## K2Ca2AsP (space group P4mm)
LDA results
incompressibility: 26 GPa

## YSc3Al2N6 (space group C2), biaxially strained by +1% in the (001) plane
PBE results
lattice parameter a: 5.589 Å
length of lattice vector b: 9.478 Å
unit-cell parameter c: 5.515 Å
density: 4.414 g/cm^3
mean nearest-neighbour (NN) spacing: 2.146 Å
shortest bond length from N to its first coordination sphere: 2.053 Å

## greenockite (cadmium(II) sulfide)
rSCAN results
electron band mass: 0.14 m₀
measured: electron mass = 0.21 m_e (hexagonal)

## VTaAs2Br2, sheet, +1% biaxial strain in its plane
PBE results
mean density of states in a window of roughly ±0.2 eV centred on E_F: 0.606 states/eV per atom
spin polarization near the Fermi level: -34.75 %
largest single-site spin moment (m_max): 1.127 Bohr magnetons

## Sn2ZrTiO6 (space group P4/mmm), under 12 GPa pressure
LDA results
computed direct band gap: 1.032 eV

## CdZnBr4, sheet
HSE06 results
E_vac − E_CBM: 3.47 eV

## YGaO3 (space group R-3c)
LDA results
electron band mass: 0.50 m₀

## MnNbP2 (space group P-3m1), at 3 GPa
WC results
net magnetization: 0.48 Bohr magnetons per atom

## Pb3ZrSn2O9 (space group Pmm2), biaxially strained by -0.5% in the (001) plane
HSE06@PBE results
computed direct band gap: 3.380 eV

## InGaN2 (space group P63mc)
GW (G0W0@PBE) results
computed energy gap: 0.83 eV
measured: In0.5Ga0.5N (alloy, wurtzite, P63mc): band gap = 1.75 eV (film, 295 K, optical absorption)

## tungstic oxide (space group Pm-3m), biaxially strained by +1.6% in the (110) plane
GW (G0W0@PBE) results
computed direct band gap: 2.175 eV
measured: unstrained WO3 (P21/c): smallest direct gap = 3.5 eV (direct optical gap, photoelectrochemical)

## NaPdFeF6 (space group P4_2nm)
PBE+U results
lattice parameter a: 4.990 Å
unit-cell parameter c: 9.883 Å

## B1 magnesia, -0.8% axial strain in the [111] direction
PBE+D3(BJ) results
mean atomic volume: 9.4 Å³/atom
measured: unstrained MgO (Fm-3m): volume = 9.35 Å³/atom (300 K, diffraction)

## Pb2Hg2SSe3 (space group Pm)
r2SCAN+rVV10 results
remark: doubtful: it includes the strain energy of another functional's geometry
formation energy from the elements: -0.40 eV per atom

## MgPbZn2Te4 (space group P-4m2)
r²SCAN results
formation energy from the elements: -0.56 eV per atom

## vanadium(IV) oxide (space group P4_2/mnm), in the NbO2 lattice
PBE results
remark: doubtful
largest single-site spin moment (m_max): 0.909 Bohr magnetons

## KHTa2O6 (space group R3)
SevenNet-l3i5 (machine-learned potential) results
remark: without LO-TO splitting
highest Γ-point phonon frequency: 1191 1/cm

## La2TiBiO6 (space group R3)
PBEsol results
largest single-site spin moment (m_max): 0.000 Bohr magnetons

## KNiAs3O9 (space group P-6c2)
PBE+U results
computed gap between occupied and unoccupied bands at the sampled k-points (may overestimate the band gap, reported as 0 below 0.1 eV): 2.47 eV

## alpha-quartz SiO2 (space group P3221), +2.4% biaxial strain in the (0001) plane
PBEsol results
remark: doubtful
hole conductivity effective mass (directional harmonic mean): 3.479 m₀

## FeCoPt2 (space group Cmmm)
r²SCAN results
net magnetization: 1.50 Bohr magnetons per atom

## RbLaS2 (space group R-3m), -1.6% axial strain in the [0001] direction
PBE results
electron band mass: 0.65 m₀

## Sn2SbTaO6 (space group Pmm2)
HSE06@PBE results
computed energy gap: 1.77 eV

## ordered W0.75Mo0.25Te2 (space group Pmm2)
PBE results
remark: doubtful
electron band mass: 0.45 m₀

## AgAl (space group R-3m)
PBE results
mean atomic volume: 17.0 Å³/atom

## WMoSe2Te2 (space group P-6m2), biaxially strained by +1.2% in the (0001) plane
PBE+D3(BJ) results
lattice parameter a: 3.416 Å
unit-cell parameter c: 13.19 Å
density: 8.636 g/cm^3
mean nearest-neighbour (NN) spacing: 2.631 Å
shortest bond length from Se to its first coordination sphere: 2.563 Å
d_max from Se to its first coordination shell: 2.563 Å

## AlGaPAs (space group I2_12_12_1)
PBE results
remark: doubtful: it includes the strain energy of another functional's geometry
formation energy from the elements: -0.45 eV per atom

## Ru2CuAl (space group Pmn2_1), biaxially strained by +3% in the (001) plane
PET-OMAD-S (machine-learned potential) results
energy relative to the unstrained structure: 21.53 meV per atom
average in-plane normal stress (+ tensile, − compressive): 9.269 GPa

## Tl12NFBr8 (space group P4/m)
SevenNet-l3i5 (machine-learned potential) results
remark: without LO-TO splitting
highest Γ-point phonon frequency: 379 1/cm

## TiTaRuCu (space group F-43m), under 2 GPa pressure
r²SCAN results
mean atomic volume: 14.8 Å³/atom

## HfPtS4 (space group P2/m), (100) in-plane biaxial strain of +2.4%, no out-of-plane cell relaxation
rev-vdW-DF2 results
mean nearest-neighbour (NN) spacing: 2.466 Å
shortest bond length from Pt to its first coordination sphere: 2.442 Å
d_max from Pt to its first coordination shell: 2.453 Å

## β-GaS (space group P63/mmc), +4.5% biaxial strain in the (0001) plane
PBE+D3(BJ) results
perpendicular strain ε_⊥ along the (0001) normal: -2.515 %